Simulation summary

DFT-HSE06 predicts that Li3AgTa2Nb2O12 (#201) has an ε_∞ of 5.10, a lowest optical phonon frequency ω_opt(Γ) of -94 cm^-1 and a highest Γ-point phonon frequency including LO–TO splitting of 920 cm^-1. DFT-r2SCAN gives Hg3Zn4Se7 (P63) a shear modulus G of 21 GPa and a Young's modulus (Y) of 57 GPa. DFT-r2SCAN predicts that Tb4PtGa12 (#229) (remark: 4f levels left out) has a calculated bandgap energy of 0.00 eV. DFT-HSE06 predicts that BeSnN2 (I-42d) has a calculated direct band gap of 2.47 eV and a calculated electronic band gap E_g with SOC included of 2.46 eV. DFT-r2SCAN gives Sr2La3Nb3O14 (#4) a V/N of 14.6 Å3/atom. perturbation theory (r2SCAN) gives SnGeTe2 (Cm) (temperature: 900, bands: hse06, carriers: electrons, doping: 19) an ε_∞ (AMSET input) of 31.8. DFT-r2SCAN predicts that CrBO3 (R-3c) has a r2SCAN full-QHA average linear CTE at 300 K of 4.9 ppm/°C, a fraction of the positive contribution to thermal expansion canceled by modes with negative Grüneisen parameters at 300 K (r2SCAN) of 0.00 % and a r2SCAN lattice thermal conductivity to linear CTE ratio κ_L/α at 300 K of 10.24 MW/m. As measured, it has a linear thermal expansion coefficient of 6 10⁻⁶/K (powder, 295 to 903 K, high-temperature X-ray diffraction). HSE06, on the structure from r2SCAN+rVV10, of the electrons alone, at long wavelengths gives TeSeO4 (#4) a HSE06 birefringence of 0.215 and a n_HSE06 of 2.129.